DFT results

hybrid DFT (HSE06) predicts that Ir<sub>4</sub>In<sub>3</sub>Sn<sub>3</sub> (P2/m) has a calculated electronic band gap of 0.00 eV.
hybrid DFT (HSE06) gives BaCoO<sub>2</sub> (P4/nmm) (remark: not the ground state) a calculated electronic band gap of 0.00 eV.
HSE12 gives Mo<sub>2</sub>FePt<sub>9</sub> (P4/mmm) a calculated electronic band gap of 0.00 eV.
DFT (LDA) gives RuCoPbO<sub>6</sub> (P312) (-2.25% strain applied along the [0001] axis) a calculated electronic band gap of 0.00 eV.
In experiments on TaP (I41md), the band gap is 0 eV (metallic, no gap). DFT (LDA) predicts that tantalum monophosphide (TaP) (Fm-3m) has a calculated electronic band gap of 0.00 eV.
hybrid DFT (HSE06) gives ReTe<sub>2</sub>Cl<sub>12</sub> (P-1) (+1.2% strain applied along the [001] axis) a calculated electronic band gap of 2.33 eV.
hybrid DFT (HSE06) gives ScTiHf<sub>2</sub>Pd<sub>12</sub> (I4/mmm) (uniaxial [100] strain of -1.5%, laterally clamped) a calculated electronic band gap of 0.00 eV.
r²SCAN+rVV10 gives TiTa3B4 (Pmm2) a calculated electronic band gap of 0.00 eV.
GW (G0W0 from PBE) gives ordered KPbAs<sub>0.5</sub>P<sub>0.5</sub> (R3m) a calculated electronic band gap of 0.44 eV.
In experiments on Cs2HgSe2 (Pbam), the optical gap is 3.0 eV (at an unstated temperature, by diffuse reflectance, on a powder). evGW0@r²SCAN gives Cs2HgSe2 (C2/m) a calculated electronic band gap of 3.60 eV.
DFT-PBEsol gives In<sub>3</sub>BN<sub>2</sub>P<sub>2</sub> (P3m1) (-3.6% equibiaxial strain in (0001), other strain components zero) a calculated electronic band gap of 0.00 eV.
DFT (LDA) predicts that CuSn (P6/mmm) has a calculated electronic band gap of 0.00 eV.
hybrid DFT (HSE06) gives Ca2RuSbO6 (C2/m) (on the lattice of Ca2RuBiO6) a calculated electronic band gap of 1.51 eV.
SCAN+rVV10 predicts that ZrTa2SnSe8 (P2/m) (+2% uniaxial strain along [010], other dimensions held) has a calculated electronic band gap of 0.00 eV.
DFT-PBEsol predicts that KWOsO<sub>6</sub> (P312) has a calculated electronic band gap of 0.00 eV.
hybrid DFT (HSE06) predicts that Pd2AuTe6 (P-31m, #162) (-1.2% biaxial strain in the (0001) plane) has a calculated electronic band gap of 0.00 eV.